Calculations on WPd3 (I4/mmm) (at 5 GPa) with SG4 (remark: without LO-TO splitting) yield a highest-frequency Γ mode without LO–TO splitting of 239 cm⁻¹.

As measured, CdS (F-43m) has a highest zone-centre phonon of 246 cm⁻¹ (film, 4.1 nm, 100 K, in situ resonant Raman). With PET-OMat-S+D3(BJ) (machine-learned potential), we obtain for wurtzite CdS (P63mc) (remark: without LO-TO splitting) a highest-frequency Γ mode without LO–TO splitting of 296 cm⁻¹.

With r²SCAN, we obtain for trigonal CdTiSO₆ (P312) (remark: doubtful) a hole effective mass mh* harmonically averaged over directions of 2.584 m_0.

With r²SCAN, we obtain for rhombohedral Ga₅Al₂P₃Sb₄ (R3m) (biaxially strained by -1.5% in the (0001) plane) a cell length a of 4.080 Å, a cell length c of 71.56 Å, a ρ of 4.745 g/cc, an average nearest-neighbor distance of 2.466 Å, a min. Ga–1NN distance of 2.366 Å and a maximum first-shell bond length around gallium of 2.651 Å.